Simulation summary

When Mg3Hg2ZnSe6 (No. 156) is calculated with PET-MAD-S 1.6 (machine-learned potential), the min. optical phonon freq. at Γ (imag. as negative) is 20.12 cm^-1, the average lattice thermal conductivity at 300 K is 1.555 W/(m K), the phonon thermal conductivity perpendicular to the c-axis at 300 K is 2.044 W/(m K), the c-axis κ_lat at 300 K is 0.577 W/(m K) and the isotopically pure lattice thermal conductivity κ_pure at 300 K, averaged over x, y and z is 1.597 W/(m K). We ran r2SCANh on PbSnSSe (R3m) and found that its calculated bandgap energy is 0.40 eV. We ran r2SCAN+rVV10 on GeTiO3 (P21/m) (remark: doubtful) and found that its direction-averaged hole mass mh (harmonic mean) is 1.449 m0. When NiPt5Fe2 (No. 139) is calculated with DFT-PBEsol, the DOS within ~0.2 eV of EF is 1.054 states/eV per atom, the spin polarization near EF is -51.93 % and the largest on-site spin moment is 3.183 Bohr magnetons. Measurements on SnCu (P63/mmc) find a volume of 19.33 Å³/atom (diffraction). When SnCu (P6/mmm) is calculated with PET-OMat-S (machine-learned potential), the cell volume per atom is 19.7 A^3/atom. When Ir6Al2B (No. 225) is calculated with rev-vdW-DF2, the DOS within ~0.2 eV of EF is 0.574 states/eV per atom. We ran PET-OMAD-S (machine-learned potential) on MgCd2Se3 (Cmc21) (+1% biaxial strain in the (001) plane) and found that its min. optical phonon freq. at Γ (imag. as negative) is 34.24 cm^-1. When Hf2TiCN2 (No. 139) (in the unit cell of Hf2ZrCN2) is calculated with SCAN, the DOS within ~0.2 eV of EF is 0.284 states/eV per atom. In experiments on NiP2 (C2/c), the optical gap is 0.73 eV (300 K, direct). We ran DFT-r2SCAN on cubic NiP2 (No. 205) and found that its calculated bandgap energy is 0.00 eV. We ran DFT-HSE06 on Sr2OPo (P4/nmm) (+1.5% shear strain between [001] and [110]) and found that its calculated direct band gap is 2.627 eV. When ordered Ga0.25Al0.75As0.75Sb0.25 (No. 156) is calculated with DFT-HSE06 (remark: without LO-TO splitting), the ω_max(Γ) is 380 cm^-1. We ran DFT (LDA) on YVSe4 (No. 88) and found that its formation enthalpy is -0.93 eV per atom. We ran DFT-HSE06 on SiN2 (No. 205) (uniaxially strained by -2% along [111]) and found that its calculated bandgap energy is 6.71 eV. Experimentally, unstrained HfO2 (P21/c) has a highest zone-centre phonon of 773 cm⁻¹ (Raman scattering). When monoclinic HfO2 (P21/c) (+1.12% shear strain between [001] and [010]) is calculated with DFT-PBEsol (remark: without LO-TO splitting), the ω_max(Γ) is 756 cm^-1. We ran DFT-r2SCAN on PbB2ZrSO5 (No. 1) and found that its cell volume per atom is 14.0 A^3/atom. We ran rSCAN on Y2TiAl9 (P-3m1) (remark: doubtful: it includes the strain energy of another functional's geometry) and found that its formation enthalpy is -0.43 eV per atom.